Calculated properties

Crystal & Space group & Case & Method & Remark & Result & observed \\
\hline
SrO$_{3}$ & #41 & (100) slab, 8.8-Å-thick slab & mBEEF & - & ionisation energy 4.42 eV & - \\
IrCu$_{8}$ & #139 & (110) slab, 10.8-Å-thick slab & r2SCAN & - & electron work function 4.49 eV & - \\
Nb$_{3}$Ga$_{2}$C & #213 & (001) slab, 7.0-Å-thick slab & r2SCAN & - & average nearest-neighbor distance ⟨d$_{NN}$⟩ 2.255 angstrom; slab thickness between the outermost nuclei 6.135 angstrom; minimum interatomic distance 1.959 angstrom & - \\
GdAlF6 & Fm-3m & - & HISS & - & largest local magnetic moment (spin contribution) 6.912 μB & - \\
CaNbRh$_{2}$ & #123 & (110) slab, 11.1-Å-thick slab & MACE-MPA-0 (machine-learned potential) & - & γ$_{surf}$ 1.12 J m⁻² & - \\
EuI$_{2}$ (europium diiodide) & #62 & (001) slab, 8.2-Å-thick slab & r2SCAN & - & γ$_{surf}$ 0.43 J m⁻² & - \\
Tl2HgGeTe4 & I-42m & (100) surface, 8.3 Å film & HSE06 & - & calculated band gap 1.64 eV & - \\
CoCu$_{2}$Al$_{4}$ & - & (100)-oriented film, ≈12-Å-thick layer with the outermost Al substituted by Sn, indices in the ordered crystal's lattice basis & PBEsol & - & average nearest-neighbor distance ⟨d$_{NN}$⟩ 2.536 angstrom; thickness t measured between outermost atomic centres 12.32 angstrom; substituent–host nearest-neighbor distance in the film 2.595 angstrom & - \\
NbW$_{3}$Se$_{6}$Te$_{2}$ & #6 & neutral point defect $\mathrm{Li_{i}}$, simulation box of 24 atoms & MS1 & doubtful: the cells may differ in a second way, such as a distortion that only some of them made, so their differences needn't come from the stated change & density of electronic states g(E) within roughly 0.4 eV on either side of the Fermi level 0.207 states/eV per atom & - \\
Cs$_{2}$SrSn$_{2}$Se$_{4}$ & #12 & - & r2SCAN & - & mean atomic volume 35.5 Å³/atom & - \\
Zr$_{3}$AlC$_{2}$ MAX phase & - & point defect $\mathrm{O_{C}}$, 1/12 substitution & PBEsol & - & density of electronic states g(E) within roughly 0.4 eV on either side of the Fermi level 0.312 states/eV per atom & - \\
Ba$_{3}$Sr$_{3}$Bi$_{2}$SbCl$_{3}$ & #8 & - & r2SCAN & - & aggregate shear-wave velocity V$_{S}$ 1.379 km/s; elastic-constant Debye temperature T$_{D}$ 136.1 K & - \\
Cu$_{2}$SnP$_{2}$ & #164 & - & PBEsol & - & B$_{0}$ 96 GPa & - \\
Al$_{7}$P$_{5}$As$_{2}$ & #160 & point defect $\mathrm{Ge_{As}}$ (site 1 of 2), 1/8 substitution & PET-OMat-S (machine-learned potential) & - & substitutional energy 1.76 eV & - \\
Ga7As3Sb4 & Cm & Si substituting for Ga (site 5 of 7), 1 in 21 & r2SCAN & doubtful & substitutional energy 1.29 eV & - \\
scheelite-type BaWO4 & I41/a & Ca substituting for Ba, 1 in 4 & PBEsol & - & substitutional energy 0.52 eV & - \\
cubic Co3AuN & Pm-3m, no. 221 & - & OFR2 & - & density of electronic states g(E) within roughly 0.4 eV on either side of the Fermi level 0.837 states/eV per atom; spin polarization near the Fermi level -68.24 %; largest local magnetic moment (spin contribution) 1.474 μB & - \\
HfV$_{2}$WN$_{2}$ & #99 & (110) slab, 4.3-Å-thick slab & PBEsol+DMFT & - & maximum dynamically screened moment of a d shell in the paramagnetic state 0.622 μB; largest instantaneous d-shell magnetic moment 1.964 μB; quasiparticle mass enhancement 1.464 & - \\
Nb3WC4 & R-3m & Mo substituting for W, 1 in 4 & BEEF-vdW & - & density of electronic states g(E) within roughly 0.4 eV on either side of the Fermi level 0.399 states/eV per atom & - \\
Sr4Mg5La & P4/mmm & (110) surface, 11.5 Å film & HSE06 & doubtful: it includes the strain energy of another functional's geometry & γ$_{surf}$ 0.54 J m⁻² & - \\
TiFe2Rh & F-43m & (110) surface, 8.3 Å film & r2SCAN & doubtful: it includes the strain energy of another functional's geometry & γ$_{surf}$ 2.30 J m⁻² & - \\
V$_{2}$NbMoTe$_{8}$ & #25 & - & r2SCAN & - & density of electronic states g(E) within roughly 0.4 eV on either side of the Fermi level 0.408 states/eV per atom; spin polarization near the Fermi level 10.78 %; largest local magnetic moment (spin contribution) 1.315 μB & - \\
AuAl & #193 & (0001) slab, 9.5-Å-thick slab & LDA & - & electron work function 4.90 eV & - \\
ZrRuSb & #216 & point defect $\mathrm{Pb_{Sb}}$, Pb doping level: 25% & MGGAC & - & density of electronic states g(E) within roughly 0.4 eV on either side of the Fermi level 1.109 states/eV per atom & - \\
wurtzite-stannite MgCu$_{2}$SiS$_{4}$ & - & point defect $\mathrm{Pt_{Cu}}$, Pt doping level: 12.5% & PBEsol & - & calculated widest DOS gap near the Fermi level E$_{F}$ 1.510 eV; calculated energy separation between the highest filled and lowest empty states 0.062 eV & undoped MgCu2SiS4 (Pmn21): band gap = 3.2 eV (powder, UV/Vis/NIR diffuse reflectance) \\
Sc5InN6 & Pmmm & neutral Sc vacancy (site 2 of 3), 48-atom cell & r2SCAN & doubtful: the moment doesn't fit the electron count, so bands are partly filled on this k-mesh & calculated widest DOS gap near the Fermi level E$_{F}$ 0.898 eV; calculated energy separation between the highest filled and lowest empty states 0.000 eV & - \\
Ca2ZnGa7 & P-4m2 & neutral C interstitial, 30-atom cell & r2SCAN & - & density of electronic states g(E) within roughly 0.4 eV on either side of the Fermi level 0.235 states/eV per atom & - \\
Ir$_{2}$Ni$_{3}$ & #166 & (10$\bar{1}$1) slab, 6.8-Å-thick slab & r2SCAN & - & magnetic moment 0.68 μ_B/atom & - \\
langasite Ba$_{3}$Fe$_{3}$Si$_{2}$TaO$_{14}$ & - & neutral point defect $\mathrm{V_{Ba}}$, simulation box of 46 atoms & HSE06 & not the ground state & calculated widest DOS gap near the Fermi level E$_{F}$ 1.967 eV; calculated energy separation between the highest filled and lowest empty states 1.967 eV; M$_{tot}$ per cell 28 μB; largest local magnetic moment (spin contribution) 3.988 μB & - \\
B1 indium(III) arsenide & - & point defect $\mathrm{Si_{As}}$, Si doping level: 6.25% & TASK & - & density of electronic states g(E) within roughly 0.4 eV on either side of the Fermi level 0.483 states/eV per atom & - \\
Ir2Ni10CuAu3 & Pmmm & - & PBEsol & - & mass per unit volume 13.81 g/cm3; average nearest-neighbor distance ⟨d$_{NN}$⟩ 2.538 angstrom; cell length a 5.222 angstrom; b-axis length 5.275 angstrom; c lattice constant 7.095 angstrom; average nearest-neighbor distance around Cu (CN = 12) 2.549 angstrom & - \\
K$_{3}$SiTe$_{3}$ & #12 & - & r2SCAN+D4 & - & calculated widest DOS gap near the Fermi level E$_{F}$ 2.205 eV; calculated energy separation between the highest filled and lowest empty states 2.205 eV & - \\